Calculated properties

SevenNet-0 (machine-learned potential) predicts that Sr₄CaBi₂O₂ [P4/mmm, No. 123] has a Debye temperature ΘD from the average sound velocity of 192.7 K.
SevenNet-0 (machine-learned potential) predicts that Ca₄MgTeS₄ [Immm, No. 71] has a Debye temperature ΘD from the average sound velocity of 324.8 K.
PBEsol gives TiV [P4/nmm] a Debye temperature ΘD from the average sound velocity of 345.1 K. Experiment gives TiV (alloy, Im-3m) a Debye temperature of 262 K (calorimetric, low-temperature specific heat).
r2SCAN predicts that HfNb₃In₂ [P1, No. 1] has a Debye temperature ΘD from the average sound velocity of 261.9 K.
SevenNet-0 (machine-learned potential) gives ordered Mg₀.₅Zn₀.₅SiAs₂ [Ama2, No. 40] a Debye temperature ΘD from the average sound velocity of 218.1 K.
SevenNet-l3i5 (machine-learned potential) predicts that ScAsO4 [Cmcm] has a Debye temperature ΘD from the average sound velocity of 479.8 K.
PBEsol gives La₂ScZn [P4mm, No. 99] a Debye temperature ΘD from the average sound velocity of 230.9 K.
PBEsol gives Pt7Cu4 [P-1] a Debye temperature ΘD from the average sound velocity of 285.5 K.
MACE-MPA-0 (machine-learned potential) predicts that ordered Zr₀.₅Ti₂.₅Pt₂Ni [Pm, No. 6] has a Debye temperature ΘD from the average sound velocity of 248.0 K.
PBEsol gives BaSnRhGe₂ [Fmm2, No. 42] a Debye temperature ΘD from the average sound velocity of 273.2 K.
PBEsol gives Ni5Ga6 [Immm] a Debye temperature ΘD from the average sound velocity of 377.4 K.
LDA predicts that RuNi₂Cu [P4/mmm, No. 123] has a Debye temperature ΘD from the average sound velocity of 499.5 K.
r2SCAN gives Ir2Ni5Ga [Fmmm] a Debye temperature ΘD from the average sound velocity of 391.8 K.
r2SCAN predicts that Pb2SrCaTe4 [P2/m] has a Debye temperature ΘD from the average sound velocity of 196.4 K.
LDA predicts that SrCa₂Al [P4/mmm, No. 123] has a Debye temperature ΘD from the average sound velocity of 246.6 K.
r2SCAN gives Zn₂HgS₃ [Cmc2₁, No. 36] a Debye temperature ΘD from the average sound velocity of 267.1 K.
PBEsol predicts that Zr₃Nb₂N₅ [C2/m, No. 12] has a Debye temperature ΘD from the average sound velocity of 666.7 K.
r2SCAN predicts that C₁₆N₈H₄₈Br₃Cl [P1, No. 1] has a Debye temperature ΘD from the average sound velocity of 304.6 K.
PET-MAD-S 1.6 (machine-learned potential) predicts that Na₆AsPS₈ [Pm, No. 6] has a Debye temperature ΘD from the average sound velocity of 183.1 K.
WC predicts that SrPb₃O₄ [Pm3̄m, No. 221] has a Debye temperature ΘD from the average sound velocity of 286.5 K.
r2SCAN predicts that MgY2Zn4 [C2/m] has a Debye temperature ΘD from the average sound velocity of 326.3 K.
PBEsol gives La₂PbO₅ [Pbam, No. 55] a Debye temperature ΘD from the average sound velocity of 371.6 K.
SevenNet-l3i5 (machine-learned potential) predicts that Zr3Pd3GeSi2 [Imm2] has a Debye temperature ΘD from the average sound velocity of 271.4 K.
PBEsol predicts that NiAu₅Cu₆ [Cmmm, No. 65] has a Debye temperature ΘD from the average sound velocity of 265.4 K.
r2SCAN gives Mg2HgZnSe2S2 [C2] a Debye temperature ΘD from the average sound velocity of 243.6 K.
PBEsol gives Ba₂AuCu [R3m, No. 160] a Debye temperature ΘD from the average sound velocity of 116.8 K.
PBEsol predicts that KHI2 [I4/mcm] has a Debye temperature ΘD from the average sound velocity of 129.9 K.
PBEsol gives RuCu₅ [C2/m, No. 12] a Debye temperature ΘD from the average sound velocity of 386.2 K.
SevenNet-0 (machine-learned potential) gives PtRhNiAl3 [I4/mmm] a Debye temperature ΘD from the average sound velocity of 248.5 K.
r2SCAN gives Ti₂B [C2/m, No. 12] a Debye temperature ΘD from the average sound velocity of 671.5 K.
PBEsol predicts that VNiGa [P6̄m2, No. 187] has a Debye temperature ΘD from the average sound velocity of 442.9 K.
PET-OMAD-S (machine-learned potential) predicts that Li2BaAsP [Fmm2] has a Debye temperature ΘD from the average sound velocity of 362.5 K.